{"compound": "V7Si", "space_group": "I4/mmm", "method": "LAK", "near-Fermi-level density of states (DOS, window half-width ≈ 0.2 eV) [states/eV per atom]": 1.199}
{"compound": "AlFeCo2", "space_group": "Fm-3m", "system": "+0.8% biaxial strain in the (110) plane", "method": "r²SCAN", "near-Fermi-level density of states (DOS, window half-width ≈ 0.2 eV) [states/eV per atom]": 0.309, "average Fermi velocity [10⁵ m/s]": 5.626, "electron spin polarization in an energy window around EF [%]": 20.51, "highest spin magnetic moment among all atomic sites [Bohr magnetons]": 2.957, "orbital magnetic moment of the most magnetic element [Bohr magnetons]": 0.037, "strain energy Es [meV/atom]": 2.018, "expt.": "CoFe0.5Al0.5 (Pm-3m): ordered moment 2.68 μB (film, 10 nm, for Fe, 300 K, XMCD sum rules)"}